{"compound": "Zn₃Cs₂N₂S", "space_group": "Pc", "method": "r2SCAN", "enthalpy of formation [eV/atom]": -0.4}
{"compound": "PdGdKO₃", "space_group": "C2/m", "method": "r2SCAN", "volumetric mass density [g/cm³]": 6.44, "energy above the lowest-energy combination of other phases [meV atom⁻¹]": 1, "atomisation energy per atom [eV/atom]": 5.08}
{"compound": "CsGeI2Cl", "space_group": "Cm", "method": "HSEsol", "net magnetic moment μ [μB/atom]": 0.0}
{"compound": "OsFeMnMgO₆", "space_group": "R3", "method": "r2SCAN", "enthalpy of formation [eV/atom]": -1.8}
{"compound": "FeW₂B₂", "space_group": "P4/mbm", "method": "PBEsol", "remark": "the magnetic order is undecided", "net magnetic moment μ [μB/atom]": 0.3}
{"compound": "Re₂CaO₆", "space_group": "C2/m", "system": "spin polarization neglected", "method": "r2SCAN", "volume [Å³ per atom]": 13}
{"compound": "Ti₂NaO₄", "space_group": "P2₁/m", "method": "r²SCAN+U", "volumetric mass density [g/cm³]": 3.48, "energy above the lowest-energy combination of other phases [meV atom⁻¹]": 48}
{"compound": "Pb₆BaK", "space_group": "P6̄m2", "system": "spin polarization neglected", "method": "r²SCAN+rVV10", "volume [Å³ per atom]": 33}
{"compound": "Fe₂CuTlS₄", "space_group": "Fmm2", "method": "a study of an altermagnet's splitting in HSE06 (with r²SCAN+rVV10's k-mesh correction)", "remark": "from a coarse k-mesh", "HSE06-calculated average altermagnetic (AM) splitting of opposite-spin bands [eV]": 0.092}
{"compound": "Pa₂O₄S", "space_group": "R3̄m", "method": "r2SCAN", "enthalpy of formation [eV/atom]": -3.4}
{"compound": "lanthanum hexaboride", "space_group": "Pm3̄m", "method": "r2SCAN", "volume [Å³ per atom]": 10, "observed": "volume 10.26 Å³/atom (diffraction)"}
{"compound": "LuTlO₂", "space_group": "R3̄m", "method": "HSE06+D3", "calculated band gap [eV]": 2.0}